Calculated properties

BaSrHf2O6 in P4/mmm, tetragonal
functional: SevenNet-l3i5 (machine-learned potential)
volume: 15 Å³/atom

TlScF6 in R-3, rhombohedral
functional: DFT (r2SCAN)
shear modulus (Hill average): 18.12 GPa
Young's modulus (Hill average): 38.39 GPa
elastic constant C11: 32.21 GPa
elastic constant C12: -10.04 GPa
elastic constant C13: 17.54 GPa

In2GaPBi2 in I-4m2, tetragonal, strained +2.4% in shear between [001] and [110]
functional: DFT (LDA)
calculated band gap: 0.0 eV

gallium vanadate (GaVO4) in Pnc2, orthorhombic
functional: mBEEF
remark: doubtful
mean electron mass: 2.17 m_e

monoclinic NaHO
functional: hybrid DFT (HSE06)
volume: 11 Å³/atom
measured: volume = 10.98 Å³/atom (diffraction)

Mg3Se2Te in P3m1, trigonal
functional: MS2
remark: doubtful: it includes the strain energy of another functional's geometry
energy of formation: -1.2 eV/atom

V4RhPt in F-43m, cubic, +3.6% equibiaxial strain in (001), other strain components zero
functional: PET-OMAD-S (machine-learned potential)
energy relative to the unstrained cell: 45.70 meV/atom
mean in-plane stress, positive in tension: 14.37 GPa

InGa2AlSb4 in P-42m, tetragonal
functional: SOGGA11
lowest optical phonon at the zone centre (negative if imaginary): -44.64 cm⁻¹

VFe3 in I4/mmm, on the lattice of VPt3
functional: DFT (LDA)
remark: doubtful
density of states within about 0.2 eV of the Fermi level: 1.432 states/eV per atom
mean Fermi velocity: 2.170 10⁵ m/s
spin polarisation near the Fermi level: -70.08 %
largest spin moment on one atom: 2.406 μB

NaMoGa2F6 in Fm-3m
functional: hybrid DFT (HSE06)
net moment: 0.3 μB/atom

silicon (Si) in C2/m, monoclinic
functional: GW (G0W0@PBE)
calculated smallest direct gap: 1.061 eV
measured: Si (diamond, Fd-3m): smallest direct gap = 3.4 eV (approximate)

Li2Ga2SiS6 in Cc, monoclinic
functional: MACE-MPA-0+D3(BJ) (machine-learned potential)
lowest optical phonon at the zone centre (negative if imaginary): 55.12 cm⁻¹

NbV5C3 in P31m
functional: DFT (r2SCAN)
density: 6.229 g/cm³
mean distance to the nearest neighbour: 2.019 Å
lattice constant a: 5.067 Å
lattice constant c: 4.600 Å
mean distance from the V site to its 3 nearest neighbours: 2.034 Å

NbCu2Co in P4/mmm, tetragonal
functional: DFT (LDA)
lowest optical phonon at the zone centre (negative if imaginary): 110.9 cm⁻¹

Pb2MgSn2Te5 in R-3m, rhombohedral
functional: PET-OMat-S (machine-learned potential)
bulk modulus: 39 GPa

MnH2 in Pbcn, on the lattice of MgH2
functional: hybrid DFT (HSE06)
largest spin moment on one atom: 4.548 μB

MnNi3Ga2 in P-3m1, trigonal, up-up-down spin configuration
functional: DFT (LDA)
net moment: 0.2 μB/atom

lacunar spinel V4GaS8 in F-43m, cubic, biaxially strained by +0.75% in the (001) plane
functional: DFT (r2SCAN)
volume: 17 Å³/atom
measured: unstrained V4GaS8 (F-43m): volume = 17.34 Å³/atom (diffraction)

RbAgHgS2 in I-4m2, tetragonal
functional: DFT (r2SCAN)
calculated band gap: 0.6 eV

Ru8Ga in I4/mmm, tetragonal, with the lattice vectors of Co8Ga
functional: GAM
density of states within about 0.2 eV of the Fermi level: 0.722 states/eV per atom

CuInSn in F-43m
functional: PET-OMat-S (machine-learned potential)
remark: without LO-TO splitting
top optical phonon: 133 cm-1

C20H12Br2N4O4 in Cc, monoclinic
functional: PBEsol0
calculated smallest direct gap: 3.000 eV

RuNiGe2Si2 in R-3m, rhombohedral
functional: SevenNet-l3i5 (machine-learned potential)
shear modulus (Hill average): 12.23 GPa
Young's modulus (Hill average): 35.68 GPa
elastic constant C11: 156.7 GPa
elastic constant C12: 134.6 GPa
elastic constant C13: 136.3 GPa
elastic constant C33: 203.3 GPa

Hf2RhZn3 in P4mm, tetragonal
functional: DFT (PBEsol)
volume: 16 Å³/atom

SnS in P21/m
functional: DFT (LDA)
calculated band gap: 0.0 eV
measured: SnS (Pnma): band gap = 1.01 eV (powder, diffuse reflectance spectroscopy)

W2Te in C2/m, monoclinic
functional: DFT (r2SCAN)
density: 13.81 g/cm³
mean distance to the nearest neighbour: 2.715 Å
lattice constant a: 13.24 Å
lattice constant b: 3.308 Å
lattice constant c: 10.88 Å
β of the conventional cell: 91.09 °

Ce2Ir3PdSi4 in P-4m2, tetragonal, at 5 GPa
functional: HSE12
calculated band gap: 0.0 eV

BaCuSeF in P4/nmm, tetragonal
functional: r2SCAN+D3(BJ)
mean electron mass: 0.42 m_e

Ba2CoAuN2 in Pmmm, orthorhombic, with the lattice vectors of Ba2CoCuN2
functional: DFT (r2SCAN)
density of states within about 0.4 eV of the Fermi level: 0.271 states/eV per atom
largest spin moment on one atom: 1.504 μB

Sc2PtCoGa4 in Amm2, orthorhombic
functional: MACE-MPA-0 (machine-learned potential)
volume: 16 Å³/atom

Nb4AlSn in I422, tetragonal
functional: MACE-MPA-0 (machine-learned potential)
energy of formation: -0.1 eV/atom

PbHfS3 in Pm-3m
functional: MS2
mean electron mass: 0.25 m_e